{"compound": "K₂MnS₂", "space_group": "Ibam", "expt.": "ordered moment = 2.279 μB (orthorhombic K2MnS2 type, single crystal, for Mn, 4 K, single-crystal neutron diffraction)", "method": "GGA-PBEsol", "max. atomic spin moment ms [μB]": 4.058}
{"compound": "SnCN2H5Br3", "space_group": "Amm2", "method": "DFT-LDA", "calculated band gap [eV]": 0.4}
{"compound": "V2SiN2S2", "space_group": "P-6m2", "system": "C substituting for N (3-fold site), under -2.4% of biaxial strain in the (0001) plane (on the ordered crystal's own axes), 1 in 8", "method": "GGA-PBE", "substitution energy [eV]": 1.4}
{"compound": "CsVBr3", "space_group": "P63/mmc", "system": "(11-20) surface, 14.9 Å film", "method": "HSE", "remark": "not the ground state", "calculated band gap [eV]": 2.5}